Computed values

CoNi2WO6 (R3), at 8 GPa by LAK → magnetization M 0.30 Bohr magnetons per atom
ZnSiN2 (P3m1, trigonal), +1.5% (0001) biaxial strain by GGA-PBE → E_strain 5.446 meV/atom, half-trace of the in-plane stress tensor (compression negative) 5.405 GPa
K2PtBr4 (P4/mmm, tetragonal), +0.8% (001) biaxial strain by PET-OMat-S (machine-learned potential) (remark: without LO-TO splitting) → highest-frequency Γ mode without LO–TO splitting 220 cm-1; vs measured: unstrained K2PtBr4 (P4/mmm): highest zone-centre phonon = 232 cm⁻¹ (vibrational spectroscopy)
InBiFe2O6 (R3, rhombohedral) by GGA-PBE → mean atomic volume 12.2 Å³ per atom
CaCd2 (Imma, orthorhombic), same cell size and shape as CaZn2 by DFT-LDA → DOS within ~0.2 eV of EF 0.468 states/eV per atom
Be5Zr (P6/mmm, hexagonal) by GGA-PBEsol → volumetric mass density 3.685 g/cm^3, mean nearest-neighbour (NN) spacing 2.240 Å, cell length a 4.538 Å, c 3.444 Å, ⟨d⟩ from the Zr site to its 18 NNs 2.772 Å; vs measured: density = 3.598 g/cm³ (X-ray density), a = 4.564, c = 3.485 Å (CaCu5 type)
Zr3Si3N8 (P-6, hexagonal), +0.8% (0001) biaxial strain by PET-MAD-S 1.6 (machine-learned potential) → mean atomic volume 13.7 Å³ per atom
L12 PtNi3 (Pm-3m), at 8 GPa by PET-OMat-S (machine-learned potential) (remark: without LO-TO splitting) → highest-frequency Γ mode without LO–TO splitting 276 cm-1
PtPdHg2 (C2/m, monoclinic) by GGA-PBE → ⟨d⟩ from the Hg site to its 12 NNs 2.994 Å
hexagonal InN, -3% (10-10) biaxial strain by r²SCAN → mean atomic volume 15.1 Å³ per atom; vs measured: unstrained InN (P63mc): volume = 15.39 Å³/atom (diffraction)
Rb2Zn3GeAs4 (C222, orthorhombic), -1% (001) biaxial strain by GGA-PBEsol → mean atomic volume 23.8 Å³ per atom
MgCd2SnO4 (Amm2, orthorhombic), +2% uniaxial strain parallel to [010] by optB86b-vdW → computed band-gap energy 0.68 eV
LaYAl2O6 (Imm2, orthorhombic) by GGA-PBEsol → mean atomic volume 10.5 Å³ per atom
cotunnite (PbCl2) (Pnma), +1.6% uniaxial strain along [100], other dimensions held by r²SCAN → E_strain 0.830 meV/atom, longitudinal stress in uniaxial tension (+) or compression (−) 0.606 GPa
MgCdZn2S4 (Pm), -1.5% biaxial strain in the (001) plane by GGA-PBE → mean atomic volume 21.9 Å³ per atom
C1b MnPtSn by GGA-PBEsol (remark: without LO-TO splitting) → highest-frequency Γ mode without LO–TO splitting 180 cm-1
NbVAsP (Imm2, orthorhombic) by GGA-PBE → DOS within ~0.2 eV of EF 0.331 states/eV per atom, mean Fermi velocity ⟨vF⟩ 2.526 10⁵ m/s
fluorite-type Al2Cu, -3% (001) biaxial strain by PET-OMAD-S (machine-learned potential) → E_strain 15.20 meV/atom, half-trace of the in-plane stress tensor (compression negative) -5.218 GPa
A15 Ta3Au (Pm-3n, cubic), +0.75% (001) biaxial strain by WC → computed band-gap energy 0.00 eV; vs measured: unstrained Ta3Au (A15, Pm-3n): band gap = 0 eV (a metal, no gap)
H2CdO2 (P-3m1), +0.5% biaxial strain in the (0001) plane by DFT-LDA → mean atomic volume 9.4 Å³ per atom; vs measured: unstrained H2CdO2 (Cm): volume = 9.85 Å³/atom (diffraction)
FeNbSe4 (P-6m2, hexagonal), +2.4% (0001) biaxial strain by DFT-LDA → magnetization M 0.26 Bohr magnetons per atom
Ba2FeNbO6 (P4/mmm), +0.8% biaxial strain in the (001) plane by GGA-PBEsol → DOS within ~0.2 eV of EF 0.263 states/eV per atom, electron spin polarization in an energy window around EF -42.35 %, highest spin moment of any atom 3.405 μB, E_strain 1.438 meV/atom, half-trace of the in-plane stress tensor (compression negative) 2.358 GPa
L10 PdZn (P4/mmm), -0.8% uniaxial strain along [001] by GGA-PBE → wavenumber of the lowest-lying optical phonon at the Brillouin zone centre (negative if imaginary) 145.4 cm-1
K4AgAuSbAs (Cm), +1.5% biaxial strain in the (001) plane by GGA-PBEsol → mean atomic volume 31.5 Å³ per atom